Simulation summary

BaMg3Se4 (space group P63/mmc) / rVV10 / theoretical smallest valence-to-conduction band gap at the same k-point 1.517 eV
AlSiS3 (space group P-31m) / DD-RSH-CAM / theoretical smallest valence-to-conduction band gap at the same k-point 3.839 eV
TiSi3C4 (space group P3m1), +0.8% [0001] uniaxial strain / GFN1-xTB (tight binding) / theoretical smallest valence-to-conduction band gap at the same k-point 0.920 eV
bismuth thioiodide (space group C2/m) / HSE06+D3(BJ) / theoretical smallest valence-to-conduction band gap at the same k-point 2.162 eV; vs observed: BiSI (Pnma): smallest direct gap = 1.63 eV (room-temperature photoluminescence peak)
Mg2ZnN2 (space group I4/mmm), -3.6% biaxial strain in the (100) plane / mBJ / theoretical smallest valence-to-conduction band gap at the same k-point 1.036 eV
Cd2AlBiO6 (space group R3) / hybrid DFT (HSE06) / theoretical smallest valence-to-conduction band gap at the same k-point 1.879 eV
MgLa2SiO6 (space group R-3) / hybrid DFT (HSE06) / theoretical smallest valence-to-conduction band gap at the same k-point 5.642 eV
Ge3S5Se (space group Cm) / rev-vdW-DF2 / theoretical smallest valence-to-conduction band gap at the same k-point 0.235 eV
Ti2Zr3S4Se6 (space group P3m1) / hybrid DFT (HSE06) (remark: doubtful) / theoretical smallest valence-to-conduction band gap at the same k-point 0.314 eV
GaAl2N3 (space group Immm), (010) plane strained biaxially by +1.5% / HSEsol / theoretical smallest valence-to-conduction band gap at the same k-point 3.885 eV; vs observed: GaAl2N3 (alloy, P63mc): band gap = 4.87 eV (film, optical transmittance and reflectance)
LiCaP (space group P4/nmm) / DFT (r2SCAN) / theoretical smallest valence-to-conduction band gap at the same k-point 1.448 eV
cubic BaF2 (space group Fm-3m), +1.6% biaxial strain in the (110) plane, other dimensions held / DFT (LDA) / theoretical smallest valence-to-conduction band gap at the same k-point 6.411 eV; vs observed: unstrained BaF2 (fluorite, Fm-3m): smallest direct gap = 11.0 eV (single crystal, Γ15-Γ1 interband transition, above exciton peak, reflection spectra)